DFT results

Task: estimate the PET-OMAD-S (machine-learned potential) result for Sc2CuZnSi4 [P-4m2, no. 115].
Answer: formation energy -0.48 eV/atom

Q: What does DFT (LDA) give for BaPbHf2O6 [I4mm]?
A: The formation energy is -3.26 eV/atom.

Task: estimate the PET-OMat-S (machine-learned potential) result for Ir2PtNiGe4 [Pm, no. 6].
Answer: formation energy -0.37 eV/atom

Task: estimate the DFT (LDA) result for K4HgP2 [R-3m, no. 166] (remark: doubtful: it includes the strain energy of another functional's geometry).
Answer: formation energy -0.41 eV/atom

Task: estimate the PET-MAD-S 1.6 (machine-learned potential) result for B2 LaZn.
Answer: formation energy -0.32 eV/atom
Experiment gives it a formation enthalpy of -59.99 kJ/mol (powder, 298 K, solution calorimetry in liquid tin).

Q: What does PBE+D3(BJ) give for Ge3Si [P3m1]?
A: The formation energy is 0.03 eV/atom.

Task: estimate the PW91 result for Cs4BiTaBr12 [P-3m1].
Answer: formation energy -1.61 eV/atom

Task: estimate the DFT-r2SCAN result for RuMoGe2Si2 [Amm2, no. 38] (remark: doubtful: it includes the strain energy of another functional's geometry).
Answer: formation energy -0.11 eV/atom

Q: What does PET-OMat-S (machine-learned potential) give for NbWMo [I4mm, no. 107]?
A: The formation energy is -0.08 eV/atom.

Task: estimate the DFT (LDA) result for Mg4CaO5 [Immm, no. 71].
Answer: formation energy -3.06 eV/atom

Task: estimate the DFT-PBEsol result for In5AlSb6 [Cm, no. 8].
Answer: formation energy -0.08 eV/atom

Q: What does DFT-PBEsol give for K2In3Ga3 [R3m, no. 160]?
A: The formation energy is 0.09 eV/atom.

Task: estimate the SCAN result for TaTiN2 [Imm2, no. 44].
Answer: formation energy -1.45 eV/atom

Task: estimate the DFT-PBEsol result for Ta2O5 [I4/mmm] (remark: doubtful: it includes the strain energy of another functional's geometry).
Answer: formation energy -2.69 eV/atom
As measured, Ta2O5 (β) has a formation enthalpy of -489 kcal/mol (powder, 298.15 K, combustion bomb calorimetry).

Q: What does DFT-r2SCAN give for Hf3Mo2CrN6 [P3m1] (remark: not the ground state; doubtful: it includes the strain energy of another functional's geometry)?
A: The formation energy is -0.96 eV/atom.

Task: estimate the SevenNet-l3i5 (machine-learned potential) result for InNi3 [I4/mmm].
Answer: formation energy -0.08 eV/atom
When InNi3 (P63/mmc) is measured, the formation enthalpy is -46.93 kJ/mol (298.15 K, experimental value quoted from Schmid).

Q: What does r²SCAN+rVV10 give for WMoS2Te2 [P-6m2, no. 187]?
A: The formation energy is -0.56 eV/atom.

Task: estimate the DFT-r2SCAN result for ScRuFe2O6 [R3] (remark: doubtful: it includes the strain energy of another functional's geometry).
Answer: formation energy -2.00 eV/atom

Q: What does DFT-r2SCAN give for YLuSi2O7 [C2, no. 5] (remark: doubtful: it includes the strain energy of another functional's geometry)?
A: The formation energy is -3.58 eV/atom.

Q: What does DFT-r2SCAN give for CaSrSn2Se6 [Imm2]?
A: The formation energy is -1.00 eV/atom.

Q: What does DFT-PBE give for In3As2Sb [Imm2, no. 44]?
A: The formation energy is -0.19 eV/atom.

Q: What does PBE+D4 give for In3PNSb [Imm2, no. 44]?
A: The formation energy is 0.09 eV/atom.

Q: What does SevenNet-0 (machine-learned potential) give for Hf3Nb3CrN7 [Cm, no. 8]?
A: The formation energy is -1.26 eV/atom.

Task: estimate the PET-OMat-S (machine-learned potential) result for BaZrPt4 [F-43m, no. 216].
Answer: formation energy -0.53 eV/atom

Q: What does DFT-PBEsol give for LaYTi2O6 [P4/mmm, no. 123]?
A: The formation energy is -3.22 eV/atom.

Task: estimate the DFT-r2SCAN result for AgAu5AlSn [R3m, no. 160] (remark: doubtful: it includes the strain energy of another functional's geometry).
Answer: formation energy -0.04 eV/atom

Q: What does MACE-MPA-0 (machine-learned potential) give for Zr6NbN7 [R-3m, no. 166]?
A: The formation energy is -1.64 eV/atom.

Q: What does SevenNet-0 (machine-learned potential) give for Mg6InSn [P4/mmm, no. 123]?
A: The formation energy is -0.09 eV/atom.

Task: estimate the DFT (LDA) result for PbSi3C2Ge2 [P3m1] (remark: doubtful: it includes the strain energy of another functional's geometry).
Answer: formation energy 0.27 eV/atom

Task: estimate the vdW-DF-C09 result for Tl-2201 (Tl-2201) [I4/mmm, no. 139].
Answer: formation energy -1.69 eV/atom

Q: What does DFT-r2SCAN give for LiNi3Cu3Ge [Amm2, no. 38]?
A: The formation energy is -0.07 eV/atom.

Task: estimate the DFT-r2SCAN result for Mg3MnZn2O6 [P3m1, no. 156] (P3m1 site ordering, fraction of unlike pairs = 12%).
Answer: formation energy -2.27 eV/atom